According to DFT (r2SCAN), Ag3Bi3TiS8 (R-3m, #166) (remark: has imaginary modes) has a high-frequency dielectric constant of 15.9, an index of refraction of 3.99, a linear birefringence of 1.134, a sub-bandgap reflectance of 0.359, an α_e of 68.0 Å³ per formula unit and an ω_LO,max of 278 cm⁻¹.
When Ga2O3 (Pna21) is measured, the refractive index is 1.98 (film, 273 nm, at 633 nm, spectroscopic ellipsometry). When Ga2O3 (β, C2/m) is measured, the electronic permittivity is 3.6. According to hybrid DFT (HSE06), κ-Ga2O3 (Pna21) has a high-frequency dielectric constant of 3.71, an index of refraction of 1.93, a linear birefringence of 0.028, a sub-bandgap reflectance of 0.100 and an α_e of 5.75 Å³ per formula unit.
At the DFT (r2SCAN) level, Ba3In2MoO9 (P-3m1) shows a high-frequency dielectric constant of 4.76, an ionic dielectric constant ε_ion of 32.7, an index of refraction of 2.18, a linear birefringence of 0.009, a sub-bandgap reflectance of 0.138 and an α_e of 28.7 Å³ per formula unit.
According to hybrid DFT (HSE06), Ba3RuO6 (P21/c, #14) has a high-frequency dielectric constant of 5.08, an index of refraction of 2.25, a linear birefringence of 0.095, a sub-bandgap reflectance of 0.148 and an α_e of 23.0 Å³ per formula unit.
At the DFT (r2SCAN) level, KPbVO4 (Pnma, #62) (remark: has imaginary modes) shows a high-frequency dielectric constant of 4.08, an index of refraction of 2.02, a linear birefringence of 0.091, a sub-bandgap reflectance of 0.114, an α_e of 13.6 Å³ per formula unit and an ω_LO,max of 918 cm⁻¹.
According to hybrid DFT (HSE06), scandium dihydrogen phosphate (R3c, #161) has a high-frequency dielectric constant of 2.26, an index of refraction of 1.50, a linear birefringence of 0.030, a sub-bandgap reflectance of 0.040 and an α_e of 18.3 Å³ per formula unit.
According to hybrid DFT (HSE06), K2ZrO3 (Pnma) has a high-frequency dielectric constant of 2.82, an index of refraction of 1.68, a linear birefringence of 0.111, a sub-bandgap reflectance of 0.064 and an α_e of 9.65 Å³ per formula unit.
At the r²SCAN and HSE06 level, Gd3BiO7 (Cmcm) shows a high-frequency dielectric constant of 4.32, an ionic dielectric constant ε_ion of 18.3, an index of refraction of 2.08, a linear birefringence of 0.040, a sub-bandgap reflectance of 0.123 and an α_e of 19.8 Å³ per formula unit.
At the hybrid DFT (HSE06) level, cubic antiperovskite Ca3GeO shows a high-frequency dielectric constant of 12.8, an index of refraction of 3.58, a linear birefringence of 0.000, a sub-bandgap reflectance of 0.317 and an α_e of 19.8 Å³ per formula unit.
At the hybrid DFT (HSE06) level, C6H15NO8 (P21, #4) shows a high-frequency dielectric constant of 2.34, an index of refraction of 1.53, a linear birefringence of 0.074, a sub-bandgap reflectance of 0.044 and an α_e of 17.5 Å³ per formula unit.
According to hybrid DFT (HSE06), Ag2BeGeO4 (I-4, #82) has a high-frequency dielectric constant of 3.91, an index of refraction of 1.98, a linear birefringence of 0.026, a sub-bandgap reflectance of 0.108 and an α_e of 11.1 Å³ per formula unit.
At the r²SCAN and HSE06 level, Ba2VS3F2 (Pnma, #62) shows a high-frequency dielectric constant of 4.25, an ionic dielectric constant ε_ion of 5.79, an index of refraction of 2.06, a linear birefringence of 0.139, a sub-bandgap reflectance of 0.120 and an α_e of 22.9 Å³ per formula unit.
Experiment gives Tm2O3 (Ia-3) a refractive index of 1.951 (C, at 589 nm). At the DFT (r2SCAN) level, thulium sesquioxide (Ia-3, #206) shows a high-frequency dielectric constant of 3.71, an ionic dielectric constant ε_ion of 8.49, an index of refraction of 1.93, a linear birefringence of 0.000, a sub-bandgap reflectance of 0.100 and an α_e of 7.93 Å³ per formula unit.
At the DFT (r2SCAN) level, LaCuMgSe3 (P21/m, #11) shows a high-frequency dielectric constant of 7.51, an ionic dielectric constant ε_ion of 10.0, an index of refraction of 2.74, a linear birefringence of 0.243, a sub-bandgap reflectance of 0.217 and an α_e of 22.6 Å³ per formula unit.
At the hybrid DFT (HSE06) level, ZnTe6O13 (R-3, #148) shows a high-frequency dielectric constant of 4.63, an index of refraction of 2.15, a linear birefringence of 0.122, a sub-bandgap reflectance of 0.134 and an α_e of 37.6 Å³ per formula unit.
At the hybrid DFT (HSE06) level, PdB2O4 (I-42d, #122) shows a high-frequency dielectric constant of 3.66, an index of refraction of 1.91, a linear birefringence of 0.036, a sub-bandgap reflectance of 0.098 and an α_e of 7.29 Å³ per formula unit.